Simulation summary

Task: estimate the r²SCAN result for the (210) surface of GdBiO4 [P21/c] (ending in 2 O (out of 3 O) over O, O, O, O (out of 3 O) and O, from the bulk band edges).
Answer: ionization energy 6.63 eV

Task: estimate the r²SCAN+U result for a (001)-oriented surface of perovskite FeDyO3 (terminated by 2 O, with O beneath) (remark: 4f levels left out).
Answer: computed band gap energy at the crystal face 2.68 eV

Q: What does RPA+ on HSE06's orbitals give for interstitial Ti (Ti_i) diffusion in bulk 2H-MoS2 (q=+2, unpaired electrons: 2) (remark: r2SCAN's barrier changed by -0.16 eV from the smaller supercell to the larger, so it may not be converged in the cell's size; The program warned of gap_may_close; this method missed its lab check)?
A: The activation energy for migration in the (0 0 1) plane is 1.17 eV.

Task: estimate the r²SCAN result for the (11-20) surface of Ta2V3Si [P63/mmc] (ending in half a plane of V over Ta2VSi).
Answer: work function Φ 3.72 eV

In the lab, Ta2O5 (Pmmm) shows a volume of 12.73 Å³/atom (diffraction).
Task: estimate the r²SCAN result for Ta2O5 [No. 5].
Answer: average volume per atom 11.2 Å3/atom

Q: What does r²SCAN give for a (001)-oriented surface of Sc4O [No. 64] (terminated by half a plane of O, with Sc beneath)?
A: The displacement of surface oxygen atoms away from the middle of the slab is -0.32 Å.

Q: What does HSE give for a (101)-oriented surface of Al2Ca3O6 [No. 139] (AlO-terminated, with O beneath, from the bulk band edges)?
A: The CBM depth below vacuum is 1.23 eV.

Task: estimate the r²SCAN result for an isolated Cu impurity in RuSrO3 [No. 62] (remark: it replaces Ru).
Answer: solution energy at the solubility limit -0.31 eV, relaxation volume ΔV_rel 1.6 Å³ per solute atom and solute magnetic moment 0.5 Bohr magnetons

Q: What does r²SCAN with HSE06 band edges give for a N dopant on a P site in RuSi4P4 [No. 1] (Wyckoff site 1a, (x, y, z) = (0.77, 0.64, 0.56), atomic chemical potentials minimizing the defect formation energy) (remark: further charges may be stable)?
A: The defect formation energy of the 0 charge state for E_F at the valence band edge is 2.12 eV, the defect formation energy of the -1 charge state for E_F at the valence band edge is 4.15 eV and the defect formation energy of the -2 charge state for E_F at the valence band edge is 6.18 eV.

Q: What does r²SCAN with HSE06 band edges give for a vacancy on the Si sublattice in BaSiN2 [No. 64]?
A: The zero-phonon line energy E_ZPL for capture of a hole by the defect with charge -4 is 2.25 eV, the Franck–Condon relaxation energy on hole trapping by the -4 charge state is 0.58 eV, the average phonon energy for hole capture in charge state -4 is 56 meV, the lower bound on the Huang–Rhys factor S for hole capture in charge state -4 is 10.5, the classical barrier ΔE_b for non-radiative hole capture in the -4 charge state is 1.20 eV and the emission peak energy for radiative hole capture in charge state -4 is 1.67 eV.

Q: What does r²SCAN give for a neutral vacancy on the Ti sublattice in Nb2TiC2 [No. 15] (titanium chemical potential at its upper limit)?
A: The formation energy of the unrelaxed defect is 5.46 eV and the net magnetic moment change Δμ is 0.0 Bohr magnetons.

Q: What does r²SCAN+U give for a disordered solid solution of Ni0.667Mn2.333V2O8 [No. 64]?
A: The enthalpy of mixing is 3.2 meV/atom, the interaction parameter Ω is 0.079 eV per shared site, the calculated density is 4.37 g/cc and the V/V_Vegard − 1 is -0.1 %.

Q: What does HSE give for InSe3 [P1]?
A: The computed band gap energy E_g of the free-standing monolayer is 0.94 eV.

Q: What does r²SCAN+rVV10 with HSE06 band edges give for a Mg dopant on an Al site in chalcopyrite AlAgTe2 (in the growth limit that most favours this defect)?
A: The defect formation energy of the 0 charge state for E_F at the valence band edge is 0.97 eV and the defect formation energy of the -1 charge state for E_F at the valence band edge is 1.04 eV.

Q: What does r²SCAN+rVV10 with HSE06 band edges give for a N dopant on a S site in YPSe3S [No. 2]?
A: The zero-phonon line for electron capture in charge state 0 is 1.21 eV, the Franck-Condon shift d_FC for capture of an electron by a center of charge 0 is 0.49 eV, the mean phonon energy of the q → q − 1 electron-capture transition with q = 0 is 35 meV, the classical barrier for nonradiative electron capture in the 0 charge state is 0.26 eV, the luminescence band maximum for radiative capture of an electron by the defect with charge 0 is 0.72 eV and the PL FWHM (300 K, electron capture, initial charge 0) is 0.40 eV.

Q: What does r²SCAN give for a (010)-oriented surface of TiZr3Pb4O12 [No. 8] (terminated by half a plane of Pb2Zr2O2, with O beneath)?
A: The displacement of surface zirconium atoms away from the middle of the slab is -0.14 Å, the displacement of surface oxygen atoms away from the middle of the slab is 0.28 Å and the displacement of surface lead atoms away from the middle of the slab is -0.44 Å.

Task: estimate the r²SCAN result for a (110)-oriented surface of antiperovskite ZnCo3C (terminated by 2 Co, with CoZnC beneath).
Answer: work function Φ 4.26 eV

Q: What does r²SCAN give for the (112) surface of LaNi2AsN [Cmcm] (ending in Ni over As)?
A: The surface formation energy is 0.94 J/m^2.

Task: estimate the r²SCAN result for the (101) surface of TbIr2Si2 [I4/mmm] (ending in half a plane of Tb over Ir).
Answer: tensile surface stress τ averaged over in-plane directions 0.6 N/m

Q: What does r²SCAN give for a (001)-oriented surface of Zr2N [No. 136] (Zr2N-terminated, with Zr2N beneath)?
A: The surface formation energy is 2.37 J/m^2.

Task: estimate the r²SCAN with HSE06 band edges result for a Nd antisite on the Li site in Mo4Nd2TlLiO16 [No. 15] (in the growth limit that most favours this defect) (remark: further charges may be stable).
Answer: defect formation energy with E_F halfway between the VBM and CBM -0.28 eV

Q: What does r²SCAN+rVV10 give for the (100) surface of ZrCl4 [P2/c] (ending in Cl over Cl and Zr, from the bulk band edges)?
A: The ionization energy is 8.25 eV.

Q: What does HSE give for the complex formed by a N dopant on an O site and a N dopant on an O site in monoclinic HfO2 [No. 14] (remark: N_O–N_O(+6) may not be converged)?
A: The metastable E(6+/5+) - E_VBM is 1.33 eV and the metastable E_CBM - E(6+/5+) is 4.35 eV.

Q: What does r²SCAN+rVV10 with HSE06 band edges give for a vacancy on the Te sublattice in TeSe [No. 1] (Wyckoff position 1a (0, 0, 0)) (remark: further charges may be stable)?
A: The zero-phonon line for electron capture in charge state 0 is 0.69 eV, the Franck-Condon shift d_FC for capture of an electron by a center of charge 0 is 0.64 eV, the mean phonon energy of the q → q − 1 electron-capture transition with q = 0 is 13 meV, the lower limit on the Huang–Rhys factor for electron capture by a center of charge 0 is 48.1 and the classical barrier for nonradiative electron capture in the 0 charge state is 0.00 eV.